Calculated properties

When H$_{12}$CuSnN$_2$O$_6$ [#2] is calculated with r²SCAN+D3(BJ), the atomic volume is 7.5 A^3/atom. In experiments on it, the volume is 7.88 Å³/atom (diffraction).

When m-hafnium dioxide (-3% uniaxial strain along [001]) is calculated with GGA-PBEsol, the atomic volume is 11.1 A^3/atom. Experiment gives unstrained HfO2 (P21/c) a volume of 11.53 Å³/atom (diffraction).

We ran GFN1-xTB (tight binding) on Ga3InP3Sb [Pmm2] and found that its atomic volume is 24.6 A^3/atom.

We ran r²SCAN on wolframite-type ScNbO4 [P2/c] (-1% biaxial strain in the (001) plane) and found that its atomic volume is 11.5 A^3/atom.

When Si$_5$GeN$_8$ [#6] (+3% biaxial strain in the (001) plane) is calculated with GGA-PBE, the atomic volume is 11.4 A^3/atom.

When PtNi$_7$Ge$_7$Si [#8] (+0.8% biaxial strain in the (001) plane) is calculated with GGA-PBEsol, the atomic volume is 13.5 A^3/atom.

We ran PET-OMat-S+D3(BJ) (machine-learned potential) on beta-quartz germanium oxide and found that its atomic volume is 16.6 A^3/atom. Experimentally, GeO2 (P42/mnm) has a volume of 9.26 Å³/atom (diffraction).

We ran LDA on SnGeTe$_4$ [#36] (+0.75% biaxial strain in the (010) plane) and found that its atomic volume is 29.6 A^3/atom.

We ran GGA-PBEsol on Ag2CuO3 [C2/c] (+1.5% uniaxial strain along [100]) and found that its atomic volume is 13.0 A^3/atom.

We ran MACE-MPA-0 (machine-learned potential) on Pb$_2$TiSnO$_6$ [#38] and found that its atomic volume is 13.8 A^3/atom.

When HfTi$_3$O$_8$ [#65] (+1.5% biaxial strain in the (010) plane) is calculated with CHGNet 0.3.0 (machine-learned potential), the atomic volume is 11.4 A^3/atom.

We ran GGA-PBEsol on Mg$_2$YTaO$_6$ [#123] and found that its atomic volume is 13.8 A^3/atom.

We ran PET-OMat-S (machine-learned potential) on SrSc$_2$NbO$_6$ [#155] (at 6 GPa) and found that its atomic volume is 12.5 A^3/atom.

We ran r²SCAN on NaCuTiN$_2$ [#115] and found that its atomic volume is 13.9 A^3/atom.

We ran GGA-PBEsol on Na3Ag3P2 [Pmmm] and found that its atomic volume is 24.6 A^3/atom.

When CaCuOS [#47] (at 1.5 GPa) is calculated with CHGNet 0.3.0 (machine-learned potential), the atomic volume is 16.0 A^3/atom.